Computed values

formula & symmetry & system & method & remark & result & lab value \\
\hline
C$_8$H$_{21}$NO$_4$S & P$\bar{1}$, No. 2 & - & rVV10 & - & calculated min. direct gap 5.680 eV & - \\
HfZr3CN2 & Imm2 & - & PET-OMAD-S (machine-learned potential) & - & ΔH$_f$ -1.47 eV atom⁻¹ & - \\
V$_3$S$_2$Te$_4$ & P3m1, No. 156 & spins alternating (11-20) planes & r2SCAN+rVV10 & - & density of states within about 0.4 eV of the Fermi energy 0.699 states/eV per atom; maximum spin magnetic moment on a single atom 1.084 μ_B & - \\
normal spinel Mg$_2$SnO$_4$ & - & - & PBE0 & - & calculated bandgap energy 4.43 eV & - \\
TiCo$_4$Pt & F$\bar{4}$3m, No. 216 & - & WC & doubtful & magnetization M 0.92 Bohr magnetons per atom & - \\
HfSn3O8 & Cmmm & - & GGA-PBEsol & without LO-TO splitting & highest optical phonon frequency at Γ 753 1/cm & - \\
GaAl$_4$As$_4$Sb & I$\bar{4}$m2, No. 119 & - & GGA-PBEsol & - & hole effective mass (harmonic mean over directions) 0.190 m₀; polycrystalline shear modulus in the Voigt-Reuss-Hill approximation 37.03 GPa; Hill-averaged Young's modulus 93.81 GPa; elastic modulus C$_{11}$ 124.1 GPa; elastic modulus C$_{12}$ 27.26 GPa & - \\
CaFe$_2$C$_2$ & I4/mmm, No. 139 & at 6 GPa & r²SCAN & - & unit cell dimension a 3.432 Å; cell parameter along the c axis 9.564 Å; theoretical density 5.182 g/cm3; mean nearest-neighbor separation 2.093 Å; shortest bond length from Ca to its first coordination sphere 2.907 Å; longest Ca–X distance (X = first-shell neighbor) 3.432 Å & - \\
MoCo$_4$Al$_5$ & P4/mmm, No. 123 & -1.2% biaxial strain in the (001) plane & r²SCAN & - & unit cell dimension a 2.786 Å; cell parameter along the c axis 15.44 Å; theoretical density 6.468 g/cm3; mean nearest-neighbor separation 2.467 Å; shortest bond length from Co to its first coordination sphere 2.425 Å; longest Co–X distance (X = first-shell neighbor) 2.446 Å & - \\
SnNS3 & R-3 & -3.6% uniaxial strain along [11-20] & r2SCAN+rVV10 & - & volume per atom 19.9 Å^3/atom & - \\
Pt$_5$NiGe$_3$ & Amm2, No. 38 & at 12 GPa & GGA-PBEsol & - & volume per atom 13.9 Å^3/atom & - \\
MnFe$_5$Pt$_2$ & Pmmm, No. 47 & - & r²SCAN & - & volume per atom 13.4 Å^3/atom & - \\
Ag$_3$CuS$_2$ & I4$_1$/a, No. 88 & +1.6% biaxial strain in the (001) plane & r²SCAN & - & volume per atom 19.5 Å^3/atom & unstrained Ag3CuS2 (I41/amd): volume 18.41 Å³/atom (diffraction) \\
Sr$_2$CPNIBr & Pm, No. 6 & - & MACE-MPA-0 (machine-learned potential) & without LO-TO splitting & highest optical phonon frequency at Γ 1915 1/cm & - \\
InAl2BSb4 & P-4m2 & - & HSE & - & calculated min. direct gap 0.447 eV & - \\
ordered GaAs$_{0.75}$Sb$_{0.25}$ & P$\bar{4}$3m, No. 215 & - & GGA-PBEsol & - & volume per atom 24.1 Å^3/atom & - \\
tetragonal CaTiO$_3$ perovskite & - & - & GW (G0W0@r2SCAN) & - & calculated bandgap energy 3.96 eV & CaTiO3 (Pnma): band gap 3.4 eV (single crystal) \\
TaNi$_2$Al$_3$ & P4/mmm, No. 123 & - & MS0 & doubtful: it includes the strain energy of another functional's geometry & ΔH$_f$ -0.56 eV atom⁻¹ & - \\
MgCd$_6$S$_7$ & R3m, No. 160 & - & PET-OMAD-S (machine-learned potential) & - & elastic modulus C$_{44}$ 14.38 GPa; Hill-averaged Poisson ratio 0.374; longitudinal acoustic velocity (polycrystalline average) 4.252 km s⁻¹; transverse sound velocity v$_t$ of the polycrystalline aggregate 1.909 km s⁻¹; Θ$_D$ (elastic) 221.0 K & - \\
CrCu$_3$ & I4/mmm, No. 139 & on the lattice of CrAu3 & r²SCAN & - & magnetization M 0.00 Bohr magnetons per atom & - \\
WMnFeGa & P$\bar{4}$2m, No. 111 & - & r²SCAN & - & volume per atom 12.4 Å^3/atom & - \\
Ca$_2$LiGa$_3$Al$_4$ & P$\bar{4}$m2, No. 115 & - & r²SCAN & - & volume per atom 19.9 Å^3/atom & - \\
VPd2Ge & I4/mmm & - & PET-OMat-S (machine-learned potential) & not the ground state & polycrystalline shear modulus in the Voigt-Reuss-Hill approximation 26.60 GPa; Hill-averaged Young's modulus 75.44 GPa; elastic modulus C$_{11}$ 177.8 GPa; elastic modulus C$_{12}$ 163.3 GPa; elastic modulus C$_{13}$ 127.9 GPa; elastic modulus C$_{33}$ 189.5 GPa & - \\
PbSnZnSe$_3$ & P2$_1$/m, No. 11 & - & HSE & - & theoretical density 5.964 g/cm3; mean nearest-neighbor separation 2.641 Å; unit cell dimension a 9.081 Å; b lattice parameter 4.124 Å; cell parameter along the c axis 9.376 Å; lattice angle β of the conventional cell 95.00 deg & - \\